Calculated properties

crystal & symmetry & system & functional & remark & result & observed \\
\hline
monoclinic Ti$_{2}$VO$_{4}$ & C2/m & - & r2SCAN+U & - & ΔH$_{f}$ -2.84 eV per atom & - \\
rhombohedral Ti$_{2}$Mn$_{3}$Ge & R-3m & - & r2SCAN meta-GGA & - & magnetic moment per atom 0.18 μB/atom & - \\
monoclinic LaGeSe$_{3}$ & P2$_{1}$/c & - & G0W0 with spin-orbit coupling & - & calculated band-gap energy 2.70 eV & - \\
monoclinic Y$_{4}$In$_{2}$O & P2$_{1}$/m & (010) facet & r2SCAN meta-GGA & - & surface energy per unit area 1.08 J/m2 & - \\
CaZn4S5 & P3m1 & - & HSE06 hybrid DFT & - & calculated band-gap energy 2.86 eV & - \\
monoclinic Ta$_{5}$Nb$_{2}$W$_{5}$ & C2/m & - & r2SCAN meta-GGA & - & volume per atom 16.9 Å3/atom & - \\
tetragonal MgAl$_{2}$GeN$_{4}$ & I-42m & - & r2SCAN meta-GGA & - & mass density 3.89 g/cm³; formation energy ΔE$_{cp}$ relative to the most competing phases 38 meV per atom; cohesive energy 5.14 eV per atom & - \\
monoclinic Y$_{2}$O$_{2}$(O$_{2}$) & C2/m & neutral oxygen vacancy (V$_\text{O}$) & r2SCAN meta-GGA & - & vacancy-induced change in total magnetic moment 0.00 μ_B & - \\
orthorhombic Ca$_{2}$LaFe$_{2}$GaO$_{8}$ & Pmc2$_{1}$ & - & HSE06 hybrid DFT & - & site magnetic moment (max.) 3.92 μ_B; saturation magnetic polarisation J$_{s}$ 0.00 T; energy gain of the FM state over the most stable alternative spin configuration -209 meV per magnetic atom & - \\
tetragonal ScZr$_{2}$Si$_{2}$ & P4/mbm & (110) facet & r2SCAN+rVV10 & - & vacuum work function 3.14 eV & - \\
TlTeS & P1 & - & HSE06 with spin-orbit coupling where it matters, averaged at 300 K, over all directions & - & direction-averaged hole mass from HSE06 0.34 m_0 & - \\
Zr5Sn3N & P63/mcm & (10-10) surface & r2SCAN meta-GGA & - & surface energy per unit area 1.47 J/m2 & - \\
hexagonal InGaSe$_{3}$ & P6$_{1}$ & - & r2SCAN+rVV10 & - & ΔH$_{f}$ -0.69 eV per atom & - \\
Y3C2 & P-3m1 & - & rev-vdW-DF2 & - & volume per atom 20.5 Å3/atom & - \\
CuNbTe2 & P21/m & - & r2SCAN+rVV10 & - & elongation of the crystal's equilibrium form 1.12; flatness of the Wulff polyhedron 1.73; surface area fraction of the dominant form on the equilibrium crystal shape 45 %; Wulff-averaged surface energy 0.61 J/m2; formation energy ΔE$_{f}$ for a 5 nm crystallite -0.284 eV per atom; sphericity of the Wulff shape 0.84 & - \\
trigonal La$_{8}$Ti$_{7}$Sb$_{8}$SiO$_{48}$ & P312 & - & HSE06 hybrid DFT & - & magnetic moment per atom 0.00 μB/atom & - \\
rhombohedral La$_{3}$Au$_{4}$ & R-3 & (11-20) facet & r2SCAN meta-GGA & - & vacuum work function 3.10 eV & - \\
rhombohedral Ba$_{4}$IrO$_{6}$ & R-3c & (11-20) facet & r2SCAN+rVV10 & - & ionisation energy 2.07 eV & - \\
tetragonal BaSr$_{3}$Ti$_{4}$O$_{12}$ & P4/mmm & - & evGW0 & - & calculated band-gap energy 3.93 eV & Ba0.25Sr0.75TiO3 (alloy, Pm-3m): band gap = 3.4 eV (film, UV-vis spectrophotometry) \\
antiperovskite MgCo$_{3}$C & - & (100) facet & RPBE & - & RPBE-calculated nitrogen adsorption energy ΔE_N* -1.29 eV & - \\
cementite-type Pd$_{3}$P & - & (101) facet & the study of adsorption in HSE06+D4 (starting from r2SCAN's structures) & - & E$_{ads}$ of OH (HSE06+D4) 0.13 eV; O* adsorption energy ΔE$_{ads}$ (hybrid DFT, HSE06+D4) 0.66 eV; HSE06+D4 adsorption energy difference ΔE_O* − ΔE_OH* 0.53 eV & - \\
PtGe15Te8Se8 & P1 & (03-2) surface & r2SCAN meta-GGA & perhaps lowered by a distortion & surface energy per unit area 0.20 J/m2 & - \\
orthorhombic Li$_{2}$CdSnSe$_{4}$ & Pna2$_{1}$ & - & r2SCAN+rVV10 & - & mass density 4.48 g/cm³; formation energy ΔE$_{cp}$ relative to the most competing phases -19 meV per atom; cohesive energy 3.27 eV per atom & Li2CdSnSe4 (orthorhombic): density = 4.511 g/cm³ (calculated from X-ray cell) \\
monoclinic Sc$_{5}$Cu$_{2}$ & C2/c & (110) facet & r2SCAN meta-GGA & - & vacuum work function 3.15 eV & - \\